Simulation summary

r2SCAN+D3(BJ) predicts that YBr in P-3m1, #164 (remark: without LO-TO splitting) has a highest Γ-point phonon frequency of 227 cm-1. DFT (PBE) gives Ge3C in P3m1, #156 (remark: without LO-TO splitting) a highest Γ-point phonon frequency of 631 cm-1. DFT (PBEsol) predicts that orthorhombic MgSiN2 in Pna21 (+2.4% uniaxial strain along [010]) (remark: without LO-TO splitting) has a highest Γ-point phonon frequency of 942 cm-1. In experiments on unstrained MgSiN2 (wurtzite-derived orthorhombic, Pna21), the highest zone-centre phonon is 1026 cm⁻¹ (powder, Raman). EAM (force field) gives MoAg in R-3m, #166 (remark: without LO-TO splitting) a highest Γ-point phonon frequency of 191 cm-1. DFT (PBEsol) predicts that RuNiAl2 in P4/mmm, #123 (remark: without LO-TO splitting) has a highest Γ-point phonon frequency of 386 cm-1. PBE+D3(BJ) gives zinc-blende CdS in F-43m (remark: without LO-TO splitting) a highest Γ-point phonon frequency of 233 cm-1. In the lab, CdS (F-43m) shows a highest zone-centre phonon of 246 cm⁻¹ (film, 4.1 nm, 100 K, in situ resonant Raman). DFT (PBEsol) predicts that Sc2MgO4 in R3m, #160 (at a pressure of 10 GPa) (remark: without LO-TO splitting) has a highest Γ-point phonon frequency of 709 cm-1. PET-OMAD-S (machine-learned potential) predicts that Cs3AuTe in P63/mmc, #194 (remark: without LO-TO splitting) has a highest Γ-point phonon frequency of 122 cm-1. PET-OMat-S (machine-learned potential) predicts that half-Heusler ScNiSb (remark: without LO-TO splitting) has a highest Γ-point phonon frequency of 240 cm-1. PET-OMat-S (machine-learned potential) gives ordered Ge0.125Si0.875 in P-43m, #215 (ε_biax = -0.75% in the (001) plane) (remark: without LO-TO splitting) a highest Γ-point phonon frequency of 500 cm-1. DFT (PBEsol) gives ordered Sc0.75Al0.25N in C2/m, #12 (-2.4% biaxial strain parallel to (001), zero out-of-plane strain) (remark: without LO-TO splitting) a highest Γ-point phonon frequency of 704 cm-1. Stillinger-Weber (force field) predicts that an isolated sheet of WTeSe (strained +1.5% along both in-plane axes) (remark: without LO-TO splitting) has a highest Γ-point phonon frequency of 339 cm-1. MACE-MPA-0+D3(BJ) (machine-learned potential) gives ordered BaSe0.5S0.5 in P4/mmm, #123 (ε_biax = +3.6% in the (001) plane) (remark: without LO-TO splitting) a highest Γ-point phonon frequency of 162 cm-1. MACE-MPA-0 (machine-learned potential) predicts that wurtzite MgTe in P63mc (remark: without LO-TO splitting) has a highest Γ-point phonon frequency of 241 cm-1. PET-OMat-S (machine-learned potential) gives HfZr2VO8 in Pmm2, #25 (remark: without LO-TO splitting) a highest Γ-point phonon frequency of 663 cm-1. PET-OMAD-S+D3(BJ) (machine-learned potential) predicts that B2NP in Cmm2, #35 (at a pressure of 1.5 GPa) (remark: without LO-TO splitting) has a highest Γ-point phonon frequency of 1226 cm-1. PET-MAD-S 1.6 (machine-learned potential) gives alpha-Ti ([0001]–[1-100] shear strain: +1.8%) (remark: without LO-TO splitting) a highest Γ-point phonon frequency of 193 cm-1. GFN1-xTB (tight binding) gives IrCo3Si4 in R3 (remark: without LO-TO splitting) a highest Γ-point phonon frequency of 388 cm-1. PET-OMAD-S (machine-learned potential) predicts that Hf3Bi2S3 in P-62m, #189 (remark: without LO-TO splitting) has a highest Γ-point phonon frequency of 375 cm-1. AM05 predicts that a sheet of GeSe (-1.5% biaxial strain in its plane) (remark: without LO-TO splitting) has a highest Γ-point phonon frequency of 234 cm-1. DFT (PBE) predicts that RhPb in P63/mmc, #194 (keeping the RhSn lattice) (remark: without LO-TO splitting) has a highest Γ-point phonon frequency of 203 cm-1. PW91 gives ordered Cd0.5Hg0.5Se in P-4m2, #115 (keeping the CdHgS2 lattice) (remark: without LO-TO splitting) a highest Γ-point phonon frequency of 216 cm-1. PET-OMat-S (machine-learned potential) gives CoNiAl in P3m1, #156 (remark: without LO-TO splitting) a highest Γ-point phonon frequency of 349 cm-1. vdW-DF2 predicts that dhcp Cu (remark: without LO-TO splitting) has a highest Γ-point phonon frequency of 204 cm-1.